Computed values

DFT (PBE) gives TaNbN2 in P-6m2 (+3% biaxial strain in the (11-20) plane) an atomic volume of 11.2 Å³/atom.
r2SCAN meta-GGA predicts that orthorhombic PtSi has a DOS within ~0.2 eV of EF of 0.225 states/eV per atom.
MACE-MPA-0 (machine-learned potential) gives anatase IrO2 in I41/amd a formation energy from the elements of -0.69 eV/atom. When IrO2 (P42/mnm) is measured, the formation enthalpy is -241.5 kJ/mol (298 K).
rev-vdW-DF2 gives Mo2SeTe3 in P-6m2 (ε_biax = -1% in the (0001) plane) a length of lattice vector a of 3.441 Å, a cell parameter along the c axis of 27.74 Å, a mass per unit volume of 7.633 g/cm3, an average distance from each atom to its closest neighbor of 2.666 Å, a shortest Mo nearest-neighbour distance of 2.562 Å and a maximum first-shell Mo–neighbour separation r_max of 2.723 Å.
HSE06@PBE gives Sn2CdMgO6 in R3 (ε_biax = -1% in the (0001) plane) a computed Eg of 3.44 eV.
GW (G0W0 from PBE) predicts that fluorite MgF2 (ε_[110] = -3%, uniaxial) has a computed Eg of 10.09 eV. When unstrained MgF2 (P42/mnm) is measured, the band gap is 12.4 eV (reflectance).
DFT-LDA predicts that Ge4NF4Cl in Cm (remark: doubtful: it relaxed to a cell whose proportions differ from the given one's by over 8%) has an atomic volume of 16.6 Å³/atom.
GLLB-SC predicts that a 2D slab of ZrHfSe4 (in-plane uniaxial ε = +2.4%, ⊥ shortest lattice translation) has a mh* (harmonic average over directions) of 0.211 m₀.
DFT (PBE) predicts that Zn3CdO4 in P3m1 (+1.5% biaxial (0001) strain at constant perpendicular cell length) has a computed Eg of 0.19 eV. In the lab, Zn3CdO4 (alloy, P63mc) shows a band gap of 2.46 eV (film, near-band-edge luminescence).
DFT (PBE) gives GaAs in P63/mmc an atomic volume of 19.9 Å³/atom. Measurements on GaAs (F-43m) find a volume of 22.59 Å³/atom (diffraction).
DFT (PBE) gives Sn2Si3Ge5 in R3m (-2.25% biaxial (11-20) strain at constant perpendicular cell length) a DOS within ~0.2 eV of EF of 0.064 states/eV per atom, an energy difference ΔE with respect to the unstrained lattice of 12.65 meV/atom and a mean in-plane stress (negative in compression) of -3.610 GPa.
PET-MAD-S 1.6 (machine-learned potential) predicts that VWTa4C6 in P3m1 (ε_biax = -1.2% in the (0001) plane) has an energy difference ΔE with respect to the unstrained lattice of 4.052 meV/atom and a mean in-plane stress (negative in compression) of -5.026 GPa.
DFT (PBE) gives PrYAl4 in F-43m (-2% biaxial strain in the (001) plane) (remark: doubtful: the cells may be in different spin or electronic states, so their differences needn't come from the stated change) a DOS within ~0.2 eV of EF of 1.623 states/eV per atom, a spin polarisation of the electronic states near the Fermi level of 59.81 %, a largest local spin magnetic moment μ_spin of 2.010 μB and an energy difference ΔE with respect to the unstrained lattice of 6.967 meV/atom.
r2SCAN meta-GGA gives antiperovskite AlLa3N (at 1 gigapascals) an atomic volume of 26.1 Å³/atom.
DFT (PBE) predicts that Al3Cu3Ir2 in P-6m2 (at 2 gigapascals) has a DOS within ~0.2 eV of EF of 0.409 states/eV per atom.
WC predicts that Ni2Co2Ti3Si5 in Pmm2 (ε_biax = +3% in the (001) plane) has a DOS within ~0.4 eV of EF of 0.464 states/eV per atom.